DFT results

Measurements on InTe (I4/mcm) find a band gap of 0.22 eV (polycrystal, optical absorption). r²SCAN predicts that indium monotelluride in No. 36 has a theoretical VBM–CBM gap of 0.8 eV.
GW (G0W0@r2SCAN) gives Na2Sr2Ti4VSi2O16(PO4) in C2 a theoretical VBM–CBM gap of 5.2 eV.
r2SCAN+rVV10 predicts that BaBi2Po7 in No. 166 has a theoretical VBM–CBM gap of 0.2 eV.
GGA-PBEsol predicts that LuMgPd2 in No. 123 has a theoretical VBM–CBM gap of 0.0 eV.
r²SCAN predicts that HfZrN2Se in No. 164 has a theoretical VBM–CBM gap of 0.8 eV.
Measurements on MgBr2 (P-3m1) find a band gap of 8.2 eV. DD-r2SCANH with spin-orbit coupling predicts that magnesium bromide in No. 164 has a theoretical VBM–CBM gap of 7.0 eV.
Experiment gives PbF2 (Fm-3m) a band gap of 5.0 eV (CaF2 type, approximate). GW (G0W0@r2SCAN) predicts that PbF2 in Fm-3m (start: r²SCAN) has a theoretical VBM–CBM gap of 7.1 eV.
HSE gives Li2BaSrBi2 in No. 164 a theoretical VBM–CBM gap of 1.0 eV.